Simulation summary

According to DFT-LDA, an atomically thin sheet of SnZrSe4 (on the lattice of ZrSnS4) has a density of states N(E) averaged over approximately E_F ± 0.2 eV of 0.205 states/eV per atom. According to PBE0@PBE, MgZn3O4 [Pm] (+1.5% shear strain between [001] and [100]) has a calculated energy band gap of 3.85 eV. Measurements on MgZn3O4 (alloy, P63mc) find a band gap of 3.83 eV (film, optical absorption). According to DFT (r2SCAN), an atomically thin sheet of ordered TiTe1.5S0.5 (remark: doubtful) has a work function Φ of 5.07 eV. At the r²SCAN0 level, ordered YSc0.5In0.5N2 [#12] (+2.4% uniaxial strain along [001]) shows a calculated energy band gap of 2.90 eV. At the DFT (PBE) level, V2NiPt3Si2 [#6] shows a net magnetization of 0.08 μ_B/atom. At the DFT (PBE) level, ordered In0.6Al0.4As0.4Sb0.6 [#160] (-1% biaxial strain in the (0001) plane) shows a strain along the (0001) plane normal of 0.570 %. According to DFT (PBEsol), CuAu-ordered GaP0.5As0.5 (remark: without LO-TO splitting) has an ω_max(Γ) of 344 cm⁻¹. At the PBE+D3(BJ) level, MnZnAsCl [Cm] shows an electron effective mass of 3.00 m_e. According to DFT (PBE), NiCoFe [#156] (-1.5% uniaxial strain along [0001]) has a net magnetization of 1.57 μ_B/atom. In the lab, unstrained Fe0.3333Co0.3333Ni0.3333 (alloy, Fm-3m) shows a saturation moment per atom of 1.7 μB (5 K, SQUID magnetometry). According to DFT (r2SCAN), Cr3TiN4 [#221] (remark: not the ground state) has a volume of 9.2 Å3/atom. At the revPBE+D3(BJ) level, CsCl-type LaAg [Pm-3m] shows a B_0 of 56 GPa. When it is measured, the bulk modulus is 48.9 GPa (270 K, from measured elastic constants). According to DFT-LDA, NiMnP [#189] (-3.6% biaxial strain in the (0001) plane, other dimensions held) has a density of states N(E) averaged over approximately E_F ± 0.2 eV of 0.839 states/eV per atom, a largest local spin magnetic moment μ_spin of 0.001 μB, a ΔE vs. the undeformed cell of 19.51 meV atom⁻¹ and a ⟨σ_∥⟩ (tension positive) of -12.46 GPa. At the PET-MAD-S 1.6 (machine-learned potential) level, Sc2Ca2CAs2 [#187] (+1.2% uniaxial strain along [0001]) shows a volume of 23.5 Å3/atom. According to DFT-LDA, Ti2GaAl [Pmm2] (+1.5% uniaxial strain along [100]) has a density of states N(E) averaged over approximately E_F ± 0.4 eV of 0.788 states/eV per atom, a ΔE vs. the undeformed cell of 1.737 meV atom⁻¹ and a uniaxial normal stress (compression negative) of 2.562 GPa. According to PET-OMat-S (machine-learned potential), Sn4SiGe3 [P3m1] (+2.4% shear strain between [0001] and [11-20]) has a ΔE vs. the undeformed cell of 1.179 meV atom⁻¹ and a τ of 0.557 GPa. At the DFT (PBEsol) level, Ga2AlN3 [P3m1] (P3m1 order with 17% unlike pairs) shows a volume of 11.1 Å3/atom.